Crystal, Space group, System, Method, Volume [Å³ per atom], expt.
ZrSi2N4, #9, -, MACE-MPA-0 (machine-learned potential), 11, -
GaNi3, Pm-3m, -, MACE-MPA-0 (machine-learned potential), 11, -
RbAgO, #139, -, PBE, 26, volume 23.74 Å³/atom (diffraction)
AgSnF6, #2, "biaxial ε∥ = +3%, (001) plane", LDA, 14, unstrained AgSnF6 (P-1): volume 14.73 Å³/atom (diffraction)
AgNi2Sb, #166, 4.5 GPa, optB88-vdW, 15, -
Mo3ReTe8, #25, -, optB88-vdW, 27, -
Ba2TiZrO6, #123, -, PBE, 14, -
SrLaCuO4, #42, -, MACE-MPA-0 (machine-learned potential), 13, -